Simulation summary

1. TaAs2 in C2/m, monoclinic: PET-OMAD-S (machine-learned potential) formation energy -0.52 eV/atom
2. rutile HfO2: HSEsol computed band gap 5.51 eV; vs measured: HfO2 (monoclinic, P21/c): band gap 5.8 eV
3. BiSbSe2Te, nanosheet, bilayer, 180° twist, Se on top of Te: PET-MAD-S 1.6+D3(BJ) (machine-learned potential) binding energy of the two layers 0.335 J/m²
4. VCrS4 in I-4, tetragonal, superlattice with 1/1 periodicity: DFT-LDA computed band gap 0.00 eV
5. TiSe2, nanosheet, bilayer, one layer rotated by 180°, Se over deeper-lying Se: r2SCAN+D3(BJ) lattice constant a 3.537 Å, mean distance to the nearest neighbour 2.548 Å, height between the outermost atoms 9.235 Å, spacing of the two layers' centres 6.181 Å
6. Bi2S3, sheet, two layers, parallel, S over Bi: PBE+D3(BJ) lattice constant a 4.000 Å, mean distance to the nearest neighbour 2.775 Å, height between the outermost atoms 16.03 Å, spacing of the two layers' centres 9.400 Å
7. ZrS2 in P-3m1, trigonal: PET-OMat-S+D3(BJ) (machine-learned potential) volume 21.8 Å³/atom
8. FeCoNi2B4 in Pmm2, orthorhombic, superlattice with 1/1 periodicity: DFT-LDA formation energy -0.42 eV/atom
9. PtPdTe2SeS in Pm, monoclinic, superlattice with 1/1 periodicity: DFT (PBEsol) density of states within about 0.4 eV of the Fermi level 0.370 states/eV per atom
10. GeBi2SeTe3, nanosheet: LAK (remark: doubtful: it includes the strain energy of another functional's geometry) formation energy -0.11 eV/atom
11. Zn4TeSeS2 in Pm, monoclinic, superlattice with 2/2 periodicity: Stillinger-Weber (force field) shear modulus (Hill average) 35.49 GPa, Young's modulus (Hill average) 93.82 GPa, Poisson's ratio (Hill average) 0.322, longitudinal speed of sound in a polycrystal 5.293 km/s, transverse speed of sound in a polycrystal 2.713 km/s, elastic Debye temperature 318.5 K
12. InGaSTe, sheet: DFT-LDA (remark: doubtful) electron affinity 4.09 eV
13. Bi3N4, nanosheet, untwisted bilayer, N over a subsurface N site of the other layer: PBE+D3(BJ) lattice constant a 3.514 Å, mean distance to the nearest neighbour 2.314 Å, height between the outermost atoms 18.55 Å, spacing of the two layers' centres 10.46 Å
14. MoSSe, nanosheet, two monolayers stacked with a 180° twist, sulfur over hollow sites: DFT (r2SCAN) (remark: doubtful) ionization energy 4.66 eV
15. Sr2ZrTiO6 in P4/mmm, 2 + 2 superlattice: DFT (PBEsol) volume 13.0 Å³/atom
16. AlIn2GaN4 in Cm, 1 + 1 superlattice: DFT (PBE) hole mass (harmonic mean over directions) 0.280 m_e
17. Bi2SeTe2, nanosheet, two monolayers in the same orientation, tellurium above bismuth: PBE+D3 ionization energy 5.12 eV
18. Co2AgPd in P-6m2, hexagonal, superlattice with 1/1 periodicity: DFT (PBE) formation energy 0.27 eV/atom
19. β-LiAg in Pm-3m, cubic: DFT (r2SCAN) volume 15.5 Å³/atom; vs measured: volume 15.90 Å³/atom (diffraction)
20. Na2Ag2TeSe in P4/nmm, tetragonal, superlattice with 2/2 periodicity: DFT (PBEsol) formation energy -0.55 eV/atom
21. In2NaLiO2 in P4/mmm, tetragonal, superlattice with 2/2 periodicity: DFT (PBE) density 5.113 g/cm³, mean distance to the nearest neighbour 2.259 Å, lattice constant a 3.244 Å, lattice constant c 18.00 Å, mean distance from Li to its 4 nearest neighbours 2.294 Å, mean distance from Na to its 4 nearest neighbours 2.294 Å
22. HgZnSeS in P3m1, trigonal, superlattice with 3/3 periodicity: DFT (PBE) volume 25.2 Å³/atom
23. Tl2AlGaSe2Te2 in R3m, rhombohedral, superlattice with 2/2 periodicity: PBE+D3(BJ) formation energy -0.21 eV/atom
24. SnSb2Te4, sheet: rVV10 lattice constant a 4.402 Å, mean distance to the nearest neighbour 3.111 Å, height between the outermost atoms 11.30 Å